DFT results

r2SCAN+rVV10 gives Cd substituting for Na in NaBaGaF6 [P312] (1 in 6) a total spin magnetic moment of the cell of 1 μB and a maximum spin magnetic moment on a single atom of 0.269 μB.
PET-OMat-S+D3(BJ) (machine-learned potential) gives monoclinic Ag2CuSSe3Ta [#8] a bulk modulus B of 31 GPa.
MS2 predicts that hexagonal AuCa3Ge2In3 [#189] has a calculated E_g of 0.00 eV.
SCAN+rVV10 predicts that the point defect In_Pb in scrutinyite (lead dioxide) (1-in-8 replacement) (remark: doubtful: it includes the strain energy of another functional's geometry) has an energy of substitution of -0.48 eV.
PBEsol gives orthorhombic Al2Co3Ir2Pt [#47] an a-axis lattice constant of 3.761 angstrom, a b lattice parameter of 3.640 angstrom, a c-axis lattice parameter of 7.404 angstrom, a crystallographic density D_x of 13.28 g cm⁻³, a mean NN distance of 2.556 angstrom and an average distance d_avg from Pt to the 12 nearest atoms of 2.657 angstrom.
r2SCAN+D3(BJ) predicts that triclinic Bi3SbSe8 [#1] has a mean atomic volume of 29.1 Å³/atom.
LDA predicts that the (110) surface of Mn2RuSn [F-43m] (8.6 Å film) (remark: doubtful) has a net spin moment of 0.85 μB/atom.
r²SCAN gives a two-dimensional crystal of monoclinic CoMn2O6 [#12] (1-layer) (remark: not the ground state) a maximum spin magnetic moment on a single atom of 2.688 μB.
r²SCAN predicts that Zr3Mn2Au [P4/mmm] has a bulk modulus B of 149 GPa.
OFR2 predicts that a thin film exposing the (111) face of In2Pd (≈7 Å thick, In → Al substitution at the outermost In sites) (remark: doubtful) has an electronic DOS in a window of about ±0.2 eV centered on the Fermi energy of 0.418 states/eV per atom.
r²SCAN gives the point defect As_S (site 3 of 3) in α-gadolinium sesquisulfide (1-in-24 replacement) (remark: doubtful: it includes the strain energy of another functional's geometry) an energy of substitution of 2.86 eV.
HSE12 gives rhombohedral Cr2GaC (chromium gallium carbide) [#166] a net spin moment of 1.30 μB/atom.
HSE06+D3(BJ) predicts that the neutral point defect Se_i in trigonal HfSe6Te2Zr3 [#156] (cell size N_atoms = 36) has an electronic DOS in a window of about ±0.4 eV centered on the Fermi energy of 0.169 states/eV per atom.
HSE06 gives a two-dimensional crystal of I2O2Sr2Zn an electron affinity of 3.03 eV.
HISS predicts that the point defect Zn_Ni (6-fold site) in cubic GdNi7O12 [#204] (1-in-14 replacement) has an electronic DOS in a window of about ±0.4 eV centered on the Fermi energy of 0.069 states/eV per atom, a spin polarisation of the electronic states near the Fermi level of 100 %, a total spin magnetic moment of the cell of 26 μB and a maximum spin magnetic moment on a single atom of 6.955 μB.
SG4 predicts that hexagonal Bi3Sr5 [#193] has an electronic DOS in a window of about ±0.4 eV centered on the Fermi energy of 0.328 states/eV per atom.
PBEsol gives PtNi5 [P-3m1] an electronic DOS in a window of about ±0.2 eV centered on the Fermi energy of 1.628 states/eV per atom, a spin polarisation of the electronic states near the Fermi level of -77.95 % and a maximum spin magnetic moment on a single atom of 0.706 μB.
PBEsol predicts that monoclinic Ag2La4MgZn [#12] has an electronic DOS in a window of about ±0.4 eV centered on the Fermi energy of 1.074 states/eV per atom.
r2SCAN+D3(BJ) predicts that the point defect S_Se (site 4 of 7) in trigonal Mo3Se7TeV [#156] (1-in-21 replacement) has an electronic DOS in a window of about ±0.4 eV centered on the Fermi energy of 0.181 states/eV per atom, a spin polarisation of the electronic states near the Fermi level of -8.73 %, a total spin magnetic moment of the cell of 3.02 μB and a maximum spin magnetic moment on a single atom of 1.078 μB.
r²SCAN gives rhombohedral O12PbSnSr8 [#148] a calculated E_g of 2.83 eV.
SevenNet-0 (machine-learned potential) predicts that tetragonal F5KRb4(001) surface [#87] (11.1 Å thick film) has a surface energy σ of 0.15 J/m^2.
PBEsol gives tetragonal AlCo4Ti5 [#123] an electronic DOS in a window of about ±0.2 eV centered on the Fermi energy of 0.995 states/eV per atom, a spin polarisation of the electronic states near the Fermi level of 13.60 %, a G_Hill of 53.65 GPa, a polycrystalline Young's modulus (Hill) of 144.6 GPa, a C11 of 227.2 GPa and a C12 of 114.1 GPa.
HSE06 gives the point defect Pb_Ag in tetragonal AgCuGeTe4Zn [#82] (1-in-4 replacement) an energy of substitution of 1.17 eV.
SOGGA gives the neutral point defect H_i in tetragonal GaO4Zn3 [#121] (32-atom supercell, elemental reference states) (remark: doubtful: it includes the strain energy of another functional's geometry) an E_form of 0.31 eV.
PBEsol predicts that a thin film exposing the (10-10) face of AsHfRh (approximately 11 Å thick, indexed in the ordered unit cell, with Zr on the outermost Hf sites) has a mean NN distance of 2.549 angstrom, a vertical distance between the top and bottom atoms of 10.14 angstrom and a minimum distance d_min from a substitution site to any atom in the rest of the slab of 2.635 angstrom.
HSE06 predicts that orthorhombic B2FeMn(010) surface [#38] (4.3 Å thick film) (remark: doubtful: it includes the strain energy of another functional's geometry) has a surface energy σ of 2.97 J/m^2.
r2SCAN+D3(BJ) predicts that orthorhombic SSeTeZn3(100) surface [#44] (8.1 Å thick film) has an electron affinity of 3.48 eV.
optB88-vdW gives a thin film exposing the (001) face of HgKSe (approximately 7 Å thick, indexed in the ordered unit cell, with Rb on the outermost K sites) an electron affinity of 1.71 eV.
HSE06 predicts that the neutral point defect Va_Sb (next to 1 Al and 3 Ga) in monoclinic AlGa3P2Sb2 [#6] (32-atom supercell, elemental reference states) (remark: doubtful: it includes the strain energy of another functional's geometry) has an E_form of 2.83 eV.
PBEsol predicts that the point defect Zn_Al in triclinic AlIn2Sb3 [#1] (1-in-6 replacement) has an electronic DOS in a window of about ±0.4 eV centered on the Fermi energy of 0.396 states/eV per atom.
Measurements on PbSnO3 (Fd-3m) find a band gap of 2.8 eV (powder, UV-vis diffuse reflectance). PBEsol gives rhombohedral PbSnO3 (lead metastannate) [#148] a calculated E_g of 2.89 eV.
HSE12 predicts that La2Sb [Pnma] has an electronic DOS in a window of about ±0.4 eV centered on the Fermi energy of 0.779 states/eV per atom.